{"formula": "Bi3SbS3Te3", "sg": "Cm, no. 8", "case": "neutral V_{S} defect (next to 3 Sb), supercell size: 30 atoms", "xc": "HSE06+D3(BJ)", "theoretical energy separation between the highest filled and lowest empty states [eV]": 0.461}
{"formula": "Pt3NiCuAl7", "sg": "Amm2, no. 38", "case": "neutral Ni_{Pt} defect (next to 7 Al and 1 Ni), supercell size: 24 atoms", "xc": "DFT (PBEsol)", "density of states within about 0.4 eV of the Fermi energy [states/eV per atom]": 0.396}
{"formula": "Cs2Ni3Te4", "sg": "Fmmm, no. 69", "xc": "PET-OMat-S (machine-learned potential)", "Hill shear modulus [GPa]": 6.18, "E_Hill [GPa]": 16.42, "Poisson's ratio (Hill)": 0.329, "polycrystalline P-wave velocity [km s⁻¹]": 2.121, "polycrystalline shear wave velocity [km s⁻¹]": 1.071, "Debye temperature from elastic constants [K]": 111.9}
{"formula": "Sr2PdAg", "sg": "P2_1/m, no. 11", "case": "(0 1 0) surface plane, 4.6 Å thick film", "xc": "r2SCAN meta-GGA", "γ_surf [J/m2]": 0.66}
{"formula": "In3NSb2", "sg": "I-4m2", "case": "(100) surface, 4.2 Å film", "xc": "DFT (PBEsol)", "remark": "doubtful", "WF [eV]": 4.44}
{"formula": "antifluorite rubidium(I) oxide", "xc": "HSE06 hybrid DFT", "mean atomic volume [A^3/atom]": 25.9, "experiment": "volume = 25.52 Å³/atom (diffraction)"}
{"formula": "CsNaHgTe2", "sg": "I-4m2, no. 119", "xc": "r2SCAN meta-GGA", "formation enthalpy [eV per atom]": -0.88}
{"formula": "plutonium monosilicide (PuSi)", "sg": "Pnma, no. 62", "case": "(0 0 1) surface plane, 11.2 Å thick film", "xc": "HSE06 hybrid DFT", "theoretical band gap [eV]": 0.00}
{"formula": "CoNi7", "sg": "P-6m2, no. 187", "case": "Fe_{Ni} defect (site 1 of 3), substitution level 1/21", "xc": "v2-sregTM", "density of states within about 0.4 eV of the Fermi energy [states/eV per atom]": 1.289, "spin polarization near EF [%]": -73.00, "total spin moment ms of the cell [Bohr magnetons]": 21.48, "largest atomic spin magnetic moment [Bohr magnetons]": 2.864}
{"formula": "Sr2Pd3InSn4", "sg": "P-4m2, no. 115", "case": "neutral Sn_{i} defect, supercell size: 30 atoms, reference: pure elements", "xc": "optB88-vdW", "remark": "doubtful: it includes the strain energy of another functional's geometry", "defect formation energy [eV]": 1.71}
{"formula": "Ti6CuGa2", "sg": "P-62m, no. 189", "xc": "r2SCAN+D3(BJ)-ATM", "density of states within about 0.4 eV of the Fermi energy [states/eV per atom]": 1.034}
{"formula": "SnGe2As4", "sg": "P-42m, no. 111", "case": "Ga_{Ge} defect, substitution level 1/8", "xc": "r2SCAN+rVV10", "remark": "doubtful", "ΔE_sub [eV]": -0.13}
{"formula": "TaPtZn2", "sg": "P4mm", "case": "(110) surface, 4.0 Å film", "xc": "DFT (PBEsol)", "γ_surf [J/m2]": 1.91}
{"formula": "NiAs-type IrSn", "sg": "P63/mmc", "xc": "OFR2", "density of states within about 0.4 eV of the Fermi energy [states/eV per atom]": 0.431}
{"formula": "PdCu2In", "sg": "P4/mmm, no. 123", "case": "Pt_{Cu} defect, substitution level 1/16", "xc": "r2SCAN meta-GGA", "density of states within about 0.4 eV of the Fermi energy [states/eV per atom]": 0.344}
{"formula": "TaWMo2", "sg": "Imm2, no. 44", "case": "(0 1 0) surface plane, 4.5 Å thick film", "xc": "HSE06 hybrid DFT", "WF [eV]": 4.56}
{"formula": "Ca3IrSn3", "sg": "C2/m", "case": "(110) surface, 8.4 Å film", "xc": "DFT (PBEsol)", "WF [eV]": 2.52}
{"formula": "LaZnGa3", "sg": "I4mm, no. 107", "case": "neutral La_{Zn} defect, supercell size: 25 atoms", "xc": "r2SCAN meta-GGA", "mean outward relaxation of the nearest neighbours around the defect [Å]": 0.365, "maximum host-atom displacement [Å]": 0.613}
{"formula": "Hf3VS4Se4", "sg": "Pm, no. 6", "xc": "HSE06+D3(BJ)", "remark": "doubtful: it includes the strain energy of another functional's geometry", "formation enthalpy [eV per atom]": -1.49}
{"formula": "ScBiSb2Te6", "sg": "R3m, no. 160", "xc": "DFT-LDA", "theoretical widest DOS gap near the Fermi level EF [eV]": 0.464, "theoretical energy separation between the highest filled and lowest empty states [eV]": 0.464}
{"formula": "Zr2CoPtCu2Al2", "sg": "P-4m2, no. 115", "xc": "HISS", "theoretical band gap [eV]": 0.00}
{"formula": "Hf4Ta4GaSi3", "sg": "P2, no. 3", "xc": "r2SCAN+SOC", "density of states within about 0.4 eV of the Fermi energy [states/eV per atom]": 0.475}
{"formula": "EuGa4", "sg": "I4/mmm, no. 139", "xc": "DFT (PBEsol)", "magnetic moment [μ_B/atom]": 1.37, "experiment": "saturation moment per atom = 1.4 μB (BaAl4-type tetragonal, single crystal, in a saturating field, 2 K, isothermal magnetisation)"}
{"formula": "Ti2PdS6", "sg": "P-1", "case": "sheet, 2 layers", "xc": "r2SCAN+D3(BJ)", "CBM depth below vacuum [eV]": 5.33}